Cu3Au-type HfIr3: theory against experiment

Lattice constant a: calculated: DFT-r2SCAN 3.942 Å; DFT-PBE 3.964 Å; DFT-PBEsol 3.921 Å | experiment: 3.935 Å (diffraction); 3.926 Å (diffraction); 3.933 Å
Melting point: calculated: DFT-r2SCAN 2586 K | experiment: 2470 °C, or 2743 K (L1_2)
Bulk modulus: calculated: vdW-DF-cx 306.2 GPa; r2SCAN+rVV10 310.1 GPa; DFT-HSE06 308 GPa; DFT-r2SCAN 301 GPa; PET-MAD-S 1.6 (machine-learned potential) 250.7 GPa; PET-OMAD-S (machine-learned potential) 273 GPa; DFT-PBE 279 GPa; revPBE 268.1 GPa; DFT-PBEsol 308.3 GPa; MACE-MPA-0 (machine-learned potential) 270.8 GPa; SevenNet-0 (machine-learned potential) 276.9 GPa; PET-OMat-S (machine-learned potential) 270.8 GPa; DFT (LDA) 323.8 GPa; optB88-vdW 281.4 GPa | experiment: 297.9 GPa (sound velocity)
Volume: calculated: DFT-HSE06 15.18 Å³/atom; DFT (LDA) 14.82 Å³/atom; PET-OMAD-S (machine-learned potential) 15.08 Å³/atom; DFT-PBE 15.58 Å³/atom; HSE12s 15.09 Å³/atom; rSCAN 15.32 Å³/atom; mBEEF 14.69 Å³/atom; PET-OMat-S (machine-learned potential) 15.59 Å³/atom; OFR2 15.13 Å³/atom; DFT-r2SCAN 15.31 Å³/atom; DFT-PBEsol 15.07 Å³/atom; TM 15.11 Å³/atom; rMS-RPBEl 15.08 Å³/atom; SCAN 14.69 Å³/atom | experiment: 15.23 Å³/atom (diffraction); 15.13 Å³/atom (diffraction)